Ba2N2F (C2/c), +1% biaxial strain in the (001) plane | GGA-PBEsol | volume 19.4 A^3/atom
cuprous aluminate (C2/m) | r²SCAN | volume 9.9 A^3/atom [measured: CuAlO2 (R-3m): volume 10.04 Å³/atom (diffraction)]
PdAuCuIn (P-1) | PET-MAD-S 1.6 (machine-learned potential) | volume 16.0 A^3/atom
boron monosulfide (P-3m1) | r²SCAN+rVV10 | volume 13.9 A^3/atom
Cu2GeS2Te (Imm2) | r²SCAN | volume 20.9 A^3/atom
Hf2ZrTiO8 (Cmm2), -2.4% biaxial strain in the (001) plane | r²SCAN | volume 11.7 A^3/atom
strontium orthovanadate (R-3m), -1.5% biaxial strain in the (10-10) plane | PET-MAD-S 1.6 (machine-learned potential) | volume 13.8 A^3/atom [measured: unstrained Sr3V2O8 (R-3m): volume 14.10 Å³/atom (diffraction)]
BaNi3Zn2 (P6/mmm) | TM | volume 15.9 A^3/atom
LaYV2O8 (I-4m2), at 6 GPa | TM | volume 13.7 A^3/atom
SrAg2Sn3 (P6/mmm) | GGA-PBEsol | volume 25.7 A^3/atom
full-Heusler VRu2Si, at 7.5 GPa | r²SCAN (remark: not the ground state) | volume 12.5 A^3/atom
dipotassium ditelluride (P63/mmc) | DFT-LDA | volume 37.6 A^3/atom [measured: volume 42.70 Å³/atom (diffraction)]
Pb2HfTiO6 (Imm2) | r²SCAN | volume 14.2 A^3/atom
TlGaF6 (R-3) | HSE | volume 14.3 A^3/atom
VCr3 (Immm) | r²SCAN | volume 11.7 A^3/atom
Mg2ZnO3 (P4/nmm) | GGA-PBEsol | volume 9.5 A^3/atom
Ti2Rh (I4/mmm), +1% biaxial strain in the (100) plane | r²SCAN | volume 15.4 A^3/atom
chromium tetraphosphide (Immm) | r²SCAN (remark: doubtful: it relaxed to a cell whose proportions differ from the given one's by over 8%) | volume 19.6 A^3/atom
TiIn3N4 (Pm) | PET-OMAD-S (machine-learned potential) | volume 14.7 A^3/atom
Rb2AsAgCl6 (Fm-3m) | TM | volume 26.8 A^3/atom
platinum digermanide (Pnnm), +3.6% uniaxial strain along [001] | HSE12 | volume 17.7 A^3/atom [measured: unstrained PtGe2 (Pnnm): volume 17.39 Å³/atom (diffraction)]
Mg2SnTe3 (Immm) | DFT-LDA | volume 26.9 A^3/atom
Ca4Sn2Te3Se3 (C2/m) | r²SCAN | volume 29.7 A^3/atom
HfTi2ZrO8 (Imm2) | HSE | volume 11.4 A^3/atom